With LAK, we obtain for ZrHfN2 (P3m1) (on the lattice of ZrTiN2) a near-Fermi-level density of states (DOS, window half-width ≈ 0.4 eV) of 0.261 states/eV per atom.
Calculations on Hf$_4$Ni$_4$BiSb$_3$ (Fmm2) with LDA yield a near-Fermi-level density of states (DOS, window half-width ≈ 0.4 eV) of 0.604 states/eV per atom.
With HSE06, we obtain for MnIrCoAl (P4/nmm) a near-Fermi-level density of states (DOS, window half-width ≈ 0.4 eV) of 0.373 states/eV per atom, a spin polarization P close to the Fermi level of -32.06 % and a maximum spin magnetic moment on a single atom of 3.924 μB.
With WC, we obtain for Co$_4$CuSe$_8$ (F$\bar{4}$3m) (+2.4% [001] uniaxial strain) a near-Fermi-level density of states (DOS, window half-width ≈ 0.4 eV) of 0.588 states/eV per atom.
In the lab, Ca3Co2O6 (R-3c) shows an ordered moment of 5.25 μB (trigonal, single crystal, for Co, magnetometry). With PBEsol, we obtain for Ca$_3$Co$_2$O$_6$ (R$\bar{3}$c) a near-Fermi-level density of states (DOS, window half-width ≈ 0.4 eV) of 0.477 states/eV per atom, a spin polarization P close to the Fermi level of -62.71 % and a maximum spin magnetic moment on a single atom of 2.697 μB.
Calculations on L10 PtMn (+1% (100) biaxial strain) with HSE06 (remark: doubtful: the run may have ended in a false, metastable or unconverged electronic or spin state) yield a near-Fermi-level density of states (DOS, window half-width ≈ 0.4 eV) of 0.272 states/eV per atom.
Calculations on Sc$_2$AsSb (P4/mmm) with r2SCAN yield a near-Fermi-level density of states (DOS, window half-width ≈ 0.4 eV) of 0.134 states/eV per atom.
Calculations on Ca$_4$CoNi$_3$Ga$_8$ (Cm) (keeping the Ba$_4$CoNi$_3$Ga$_8$ lattice) with HSE06 yield a near-Fermi-level density of states (DOS, window half-width ≈ 0.4 eV) of 0.465 states/eV per atom.
With MVS, we obtain for TiNbMn4 (P-3m1) a near-Fermi-level density of states (DOS, window half-width ≈ 0.4 eV) of 1.316 states/eV per atom.
Calculations on NbMo$_3$S$_2$Se$_6$ (P3m1) with LDA yield a near-Fermi-level density of states (DOS, window half-width ≈ 0.4 eV) of 0.226 states/eV per atom.
With TM, we obtain for Sb$_2$O$_5$ (Cmmm) a near-Fermi-level density of states (DOS, window half-width ≈ 0.4 eV) of 0.188 states/eV per atom and a ΔE relative to C2/c of 128.4 meV/atom.
With LDA, we obtain for LuGa$_3$ (Pm$\bar{3}$m) (keeping the UGa$_3$ lattice) a near-Fermi-level density of states (DOS, window half-width ≈ 0.4 eV) of 0.389 states/eV per atom.